In3AlN4 (R3m) (-1% biaxial strain in the (10-10) plane) was studied in PBEsol, where its lattice constant c equals 33.43 Å, its density equals 6.314 g/cm³, its mean distance to the nearest neighbour equals 2.043 Å, its shortest distance from N to its first shell of neighbours equals 1.857 Å, its longest distance from N to its first shell of neighbours equals 2.172 Å and its strain normal to the (10-10) plane equals 0.898 %.
NbO8Rb3 (I-42m) ((100) plane strained biaxially by -1.5%) was studied in r2SCAN, where its lattice constant c equals 7.851 Å, its density equals 4.034 g/cm³, its mean distance to the nearest neighbour equals 1.860 Å, its shortest distance from O to its first shell of neighbours equals 1.496 Å and its longest distance from O to its first shell of neighbours equals 1.496 Å. Experiment gives unstrained NbO8Rb3 (I-42m) a = 7.061, c = 8.063 Å (single crystal, single-crystal X-ray diffraction).